Computed values

CdZn3W4O16 (P2), -1% biaxial strain in the (100) plane | PBEsol | static dielectric constant 18.0
Cd2PbSeSnTe3 (Pm) | PBEsol (remark: doubtful) | static dielectric constant 21.1
gallium aluminum nitride (Ga3AlN4) (R3m) | r2SCAN | static dielectric constant 9.4
rutile GeO2, sheared by +3.6% between the [001] and [100] axes | SOGGA | static dielectric constant 14.0; vs measured: unstrained GeO2 (P42/mnm): static permittivity 14.5 (single crystal, in the basal plane, infrared reflectance)
BiO8Sb3 (C2) | r2SCAN | static dielectric constant 20.6
Ag2O6PV (C2/m), P = 6 GPa | PBEsol | static dielectric constant 15.8
yttrium indium gallium nitride (Y2In2GaN5) (R-3m) | PBEsol | static dielectric constant 45.9
C2Cs2MgO6 (R-3m) | PBEsol (remark: doubtful: it relaxed to a cell whose proportions differ from the given one's by over 8%) | static dielectric constant 6.4
HfSn3O8 (P-4m2), -1.5% uniaxial strain along [001], other dimensions held | PBEsol | static dielectric constant 10.1
KCa2InI6 (R3) | r2SCAN | static dielectric constant 8.8
Ga2SSe2 (Cm) | PBEsol (remark: doubtful) | static dielectric constant 11.4
MgZn3S3Se (Amm2) | PBEsol | static dielectric constant 8.8
mercury phosphide (HgP2) (Pna2_1), +1.5% axial strain in the [001] direction | PBEsol | static dielectric constant 16.0
Ca2MgSe3 (P-3m1), on the lattice of Ca2MgS3 | PBEsol | static dielectric constant 11.0
Ca2ZnO3 (P-3m1) | PBEsol | static dielectric constant 22.6
Cd2Se4TeZn3 (Imm2), with the lattice vectors of Mg2Zn3Se4Te | PBEsol (remark: doubtful) | static dielectric constant 11.0
I2Pb3S2 (C2/m) | PBEsol (remark: doubtful) | static dielectric constant 39.1
Al3InS2Si2 (C2) | PBEsol | static dielectric constant 14.2
magnesium zinc cadmium selenide (MgZnCdSe3) (P2_1) | PBEsol | static dielectric constant 9.2
La2S3Se (Imm2) | PBEsol | static dielectric constant 15.0
Li2MgGeSeS3 (P1) | r2SCAN | static dielectric constant 6.9
cesium gold copper selenide (Cs2AuCuSe2) (C2/m) | r2SCAN+D3(BJ)-ATM | static dielectric constant 7.0
K2LiNbO4 (I-4) | PBEsol | static dielectric constant 9.0
K3SeO4H (P-43m) | r2SCAN | static dielectric constant 5.5